Computed values

Q: What does PBEsol give for a (10-10)-oriented surface of trigonal AgAl2Co (P-3m1) (9.8 Å thick film)?
A: The surface energy σ is 1.07 J m-2.

Q: What does r2SCAN+rVV10 give for a neutral Co vacancy in Co4InSe8 (F-43m) (26-atom cell)?
A: The density of states N(E) averaged over approximately E_F ± 0.4 eV is 0.566 states/eV per atom.

Q: What does rev-vdW-DF2 give for S substituting for P in BaAs2P (C2/m) (1 in 8) (remark: doubtful: it includes the strain energy of another functional's geometry)?
A: The substitution energy is 0.59 eV.

Q: What does r2SCAN give for delafossite CoO2Pd (R-3m)?
A: The calculated band gap is 0.00 eV.
Experimentally, it has a band gap of 0 eV (delafossite, metallic, no gap).

Task: estimate the optB88-vdW result for an As atom occupying an O lattice site in rhombohedral BBr2KO3Zn2 (R32) (substitution level 1/12) (remark: doubtful: it includes the strain energy of another functional's geometry).
Answer: substitution energy 5.92 eV

Q: What does PBEsol give for monoclinic Cu4O7PSc4 (Cm) (near pair) (remark: doubtful)?
A: The total spin moment per cell is 0.201 μ_B and the maximum local spin moment is 0.018 μ_B.

Task: estimate the r2SCAN result for orthorhombic ordered Ga0.4Al0.6N (Imm2).
Answer: B_0 206 GPa

Q: What does PBEsol give for a (1 0 0)-oriented surface of tetragonal Al2As2InSb (I-4m2) (8.5 Å thick film)?
A: The calculated band gap is 0.78 eV.